First-principles data

cadmium telluride (space group Pmmn) was studied in r²SCAN (remark: without LO-TO splitting), where its highest-frequency Γ mode without LO–TO splitting equals 161 cm^-1. Experimentally, CdTe (F-43m) has a highest zone-centre phonon of 141 cm⁻¹ (Raman scattering).
CuMoNiTi₃ (space group I4/mmm) (biaxially strained by +2% in the (110) plane, cell otherwise fixed) was studied in r²SCAN (remark: without LO-TO splitting), where its highest-frequency Γ mode without LO–TO splitting equals 272 cm^-1.
HfPt₂Se₈Sn (space group P2/m) was studied in r2SCAN+D3(BJ) (remark: without LO-TO splitting), where its highest-frequency Γ mode without LO–TO splitting equals 242 cm^-1.
BaPt2In2 (space group I4/mmm) (at 3 GPa) was studied in HSE06 (remark: without LO-TO splitting), where its highest-frequency Γ mode without LO–TO splitting equals 162 cm^-1.
Ge₈PbSn₃ (space group P3m1) ((11-20) biaxial strain, ε = -0.75%) was studied in PBEsol (remark: without LO-TO splitting), where its highest-frequency Γ mode without LO–TO splitting equals 255 cm^-1.
α-Al₄C₄Si (uniaxial strain ε = +3% along [1-100]) was studied in HSE06 (remark: without LO-TO splitting), where its highest-frequency Γ mode without LO–TO splitting equals 932 cm^-1.
Within PET-MAD-S 1.6 (machine-learned potential), BaAuSeF (space group P4/nmm) (remark: without LO-TO splitting) is found to have a highest-frequency Γ mode without LO–TO splitting of 253 cm^-1.
Within MACE-MPA-0 (machine-learned potential), Cs2Li2TiTe4 (space group C222) (remark: without LO-TO splitting) is found to have a highest-frequency Γ mode without LO–TO splitting of 331 cm^-1.
Within PET-OMat-S+D3(BJ) (machine-learned potential), AgCaITe (space group R-3m) (remark: without LO-TO splitting) is found to have a highest-frequency Γ mode without LO–TO splitting of 214 cm^-1.
Within r²SCAN, Mg₄SSe₃ (space group Pm-3m) (under 12 GPa pressure) (remark: without LO-TO splitting) is found to have a highest-frequency Γ mode without LO–TO splitting of 324 cm^-1.
Within r²SCAN, NbW3 (space group Immm) (at 4 GPa) (remark: without LO-TO splitting) is found to have a highest-frequency Γ mode without LO–TO splitting of 270 cm^-1.
Al₄InN₅ (space group R-3m) ((0001) biaxial strain, ε = +0.8%) was studied in PBEsol (remark: without LO-TO splitting), where its highest-frequency Γ mode without LO–TO splitting equals 772 cm^-1.
CdZn3Se4 (space group Pm) was studied in PBEsol (remark: without LO-TO splitting), where its highest-frequency Γ mode without LO–TO splitting equals 225 cm^-1.
aluminum diboride (space group P6/mmm) was studied in SG4 (remark: without LO-TO splitting), where its highest-frequency Γ mode without LO–TO splitting equals 993 cm^-1. Experimentally, it has a highest zone-centre phonon of 980 cm⁻¹ (hexagonal AlB2-type, Raman scattering).
Within rev-vdW-DF2, silver cyanide (space group P6mm) (remark: without LO-TO splitting) is found to have a highest-frequency Γ mode without LO–TO splitting of 2244 cm^-1. Experiment gives AgCN (R3m) a highest zone-centre phonon of 2164 cm⁻¹ (powder, infrared spectroscopy).
Mg₂STe (space group R3m) was studied in r²SCAN (remark: without LO-TO splitting), where its highest-frequency Γ mode without LO–TO splitting equals 349 cm^-1.
Al₂MoZn (space group I-4m2) was studied in HSE06 (remark: without LO-TO splitting), where its highest-frequency Γ mode without LO–TO splitting equals 360 cm^-1.
NTiV₂ (space group P4/nmm) was studied in SevenNet-l3i5 (machine-learned potential) (remark: without LO-TO splitting), where its highest-frequency Γ mode without LO–TO splitting equals 737 cm^-1.
NiS2 (space group Pnnm) was studied in LDA (remark: without LO-TO splitting), where its highest-frequency Γ mode without LO–TO splitting equals 422 cm^-1. Experiment gives NiS2 (Pa-3) a highest zone-centre phonon of 490 cm⁻¹ (Raman).
Within PET-OMat-S (machine-learned potential), GaSc₃Zn₂ (space group P-3m1) (remark: without LO-TO splitting) is found to have a highest-frequency Γ mode without LO–TO splitting of 230 cm^-1.
Within PET-MAD-S 1.6 (machine-learned potential), CuIn₅Zr (space group P4/mmm) (remark: without LO-TO splitting) is found to have a highest-frequency Γ mode without LO–TO splitting of 175 cm^-1.
F₃Na₃O₃W (space group R3) (uniaxial strain ε = +1.2% along [0001]) was studied in PBEsol (remark: without LO-TO splitting), where its highest-frequency Γ mode without LO–TO splitting equals 913 cm^-1.
ICl3 (space group P-1) was studied in HSE06+D3 (remark: without LO-TO splitting), where its highest-frequency Γ mode without LO–TO splitting equals 356 cm^-1.
Within r²SCAN, PdPtTi (space group P4/nmm) (remark: without LO-TO splitting) is found to have a highest-frequency Γ mode without LO–TO splitting of 248 cm^-1.
Within PBEsol, potassium hexafluorotantalate (space group Fm-3m) (remark: without LO-TO splitting) is found to have a highest-frequency Γ mode without LO–TO splitting of 688 cm^-1.
Within HSE06, Ba₂IrO₄ (space group I4/mmm) (sheared by +1.2% between the [100] and [001] axes) (remark: without LO-TO splitting) is found to have a highest-frequency Γ mode without LO–TO splitting of 585 cm^-1.
Within r2SCAN+rVV10, Cl₂MnO₂Sr₂ (space group I4/mmm) (remark: without LO-TO splitting) is found to have a highest-frequency Γ mode without LO–TO splitting of 504 cm^-1.
lithium scandate (space group I-42d) was studied in MACE-MPA-0 (machine-learned potential) (remark: without LO-TO splitting), where its highest-frequency Γ mode without LO–TO splitting equals 587 cm^-1.
Within PET-OMAD-S+D3(BJ) (machine-learned potential), Ga₂In₂STe₃ (space group P3m1) ((0001) biaxial strain, ε = +3%) (remark: without LO-TO splitting) is found to have a highest-frequency Γ mode without LO–TO splitting of 276 cm^-1.
Ga₃P₂Sb (space group Imm2) was studied in PBEsol (remark: without LO-TO splitting), where its highest-frequency Γ mode without LO–TO splitting equals 362 cm^-1. In experiments on Ga3P2Sb (alloy, F-43m), the highest zone-centre phonon is 335 cm⁻¹ (film, Raman scattering).
Within PET-OMat-S (machine-learned potential), CdMg₅Sn₂Zn₄ (space group I4/mmm) ((001) biaxial strain, ε = +1.6%) (remark: without LO-TO splitting) is found to have a highest-frequency Γ mode without LO–TO splitting of 222 cm^-1.
Within PET-MAD-S 1.6 (machine-learned potential), C₂KS₂ (space group I4/mmm) (remark: without LO-TO splitting) is found to have a highest-frequency Γ mode without LO–TO splitting of 1460 cm^-1.